DFT (r2SCAN) predicts that Al6N5P in Cm ((001) plane strained biaxially by -3%) has an electron effective mass m* of 0.29 m_e.
DFT (PBEsol) gives GaAlNP in Pmm2 a mean atomic volume of 15.1 Å³ per atom.
PET-MAD-S 1.6 (machine-learned potential) predicts that CsLiPb2Cl6 in P4/mmm has a frequency of the lowest Γ-point optical mode (negative values denote imaginary frequencies) of -166.9 cm-1.
DFT (PBE) predicts that Pt2Si in I4/mmm has a mean atomic volume of 15.9 Å³ per atom. As measured, Pt2Si (I4/mmm) has a volume of 15.49 Å³/atom (diffraction).